DFT results

Compound  Symmetry  System  Functional  Remark  Result  experiment
BaSrV₂S₆  No. 187  -  SevenNet-l3i5 (machine-learned potential)  -  lowest optical phonon at the zone centre (negative if imaginary) -177.1 cm⁻¹  -
rock-salt YAs  -  -  PBEsol  -  density 5.722 g/cm³; mean distance to the nearest neighbour 2.875 Å; lattice constant a 5.751 Å; mean distance from the Y site to its 6 nearest neighbours 2.875 Å  density 5.59 g/cm³ (298 K), a = 5.786 Å (diffraction)
Mo₂S₂SeTe  No. 156  (0001) plane strained biaxially by +1.5%  LDA  -  volume 19.6 Å³/atom  -
LiInO₂  No. 166  -0.75% strain applied along the [0001] axis  PBEsol  -  energy relative to the unstrained cell 0.351 meV/atom; uniaxial stress, positive in tension -0.998 GPa  -
B2 RuTi  No. 221  -  PBEsol  -  formation energy -0.75 eV/atom  formation enthalpy -154 kJ/mol (by calorimetry)
Zn₄SSeTe₂  No. 156  -  HSE06@PBE  -  computed smallest direct gap 1.146 eV  -
NiCu  No. 141  -  PBE  -  computed band gap 0.00 eV  -
CdIn2SnO6  P-6m2  -  LDA  -  volume 13.3 Å³/atom  -
ordered HgS₀.₂₅Se₀.₇₅  No. 156  (0001) plane strained biaxially by -2.4%  r2SCAN  -  volume 28.1 Å³/atom  -
Zr₄MoC₅  No. 166  +1.6% strain applied along the [0001] axis  r2SCAN  -  volume 12.6 Å³/atom  -
InGa₇Se₄S₄  No. 8  uniaxial [010] strain of +2%, laterally clamped  HSE06@PBE  -  computed smallest direct gap 1.618 eV  -
zinc-blende SiGe  F-43m  -  SCAN  -  formation energy 0.03 eV/atom  -
RbLi₄La  No. 191  uniaxial [0001] strain of -3%, laterally clamped  PBEsol  doubtful  lowest optical phonon at the zone centre (negative if imaginary) 42.96 cm⁻¹  -
Ga₃PAs₂  No. 9  (010) plane strained biaxially by +2.25%  r2SCAN  -  lattice constant a 7.002 Å; lattice constant b 11.74 Å; lattice constant c 7.000 Å; density 4.773 g/cm³; mean distance to the nearest neighbour 2.414 Å; shortest distance from P to its first shell of neighbours 2.383 Å  -
MnFeCo₂Ni₄  No. 25  (001) plane strained biaxially by +2.25%  PBEsol  -  computed band gap 0.00 eV  -
Ni₅Au₃  No. 139  -3% biaxial strain in (110), no Poisson relaxation  PBE  -  net magnetic moment 0.25 μB/atom  -